{"compound": "orthorhombic KSrVO4", "space_group": "P212121", "system": "no spin", "method": "r²SCAN", "cell volume per atom [Å³ per atom]": 15.4, "lab value": "KSrVO4 (P212121): volume 15.72 Å³/atom (diffraction)"}
{"compound": "orthorhombic Ba2ZrO3", "space_group": "Immm", "method": "r2SCAN+rVV10", "cell volume per atom [Å³ per atom]": 18.9}
{"compound": "tetragonal GeSiO4", "space_group": "I-4", "method": "r²SCAN", "cell volume per atom [Å³ per atom]": 15.3}
{"compound": "NiSi31B16P16", "space_group": "C2", "method": "r²SCAN", "cell volume per atom [Å³ per atom]": 15.2}
{"compound": "Ba4SrZr5O15", "space_group": "R-3m", "method": "r²SCAN", "cell volume per atom [Å³ per atom]": 14.8}
{"compound": "CaFe2O4-type CaV2O4", "method": "r²SCAN", "cell volume per atom [Å³ per atom]": 10.5, "lab value": "volume 10.54 Å³/atom (diffraction)"}
{"compound": "Ti3CN2", "space_group": "Immm", "method": "r²SCAN", "cell volume per atom [Å³ per atom]": 9.7}
{"compound": "tetragonal Hf2N", "space_group": "P42/mnm", "method": "r²SCAN", "cell volume per atom [Å³ per atom]": 15.3}
{"compound": "SbAsSe3", "space_group": "P21/c", "method": "HSE06+D3", "cell volume per atom [Å³ per atom]": 25.0}
{"compound": "trigonal Pt3Bi4S2", "space_group": "P31m", "method": "r2SCAN+rVV10", "cell volume per atom [Å³ per atom]": 23.7}
{"compound": "cubic ThRh3B", "space_group": "Pm-3m", "method": "r²SCAN", "cell volume per atom [Å³ per atom]": 15.4}
{"compound": "tetragonal SrGe3", "space_group": "I4/mmm", "method": "r²SCAN", "cell volume per atom [Å³ per atom]": 22.8}
{"compound": "monoclinic LaGeSe3", "space_group": "P21/c", "method": "r2SCAN+rVV10", "cell volume per atom [Å³ per atom]": 26.6}
{"compound": "zircon-type YAsO4", "space_group": "I41/amd", "method": "HSE06", "cell volume per atom [Å³ per atom]": 13.1, "lab value": "volume 12.40 Å³/atom (diffraction)"}
{"compound": "scheelite-type KReO4", "method": "r2SCAN+rVV10", "cell volume per atom [Å³ per atom]": 16.3, "lab value": "volume 16.92 Å³/atom (diffraction)"}
{"compound": "tetragonal Zr2O", "space_group": "P42/mnm", "system": "no spin", "method": "r²SCAN", "cell volume per atom [Å³ per atom]": 16.0}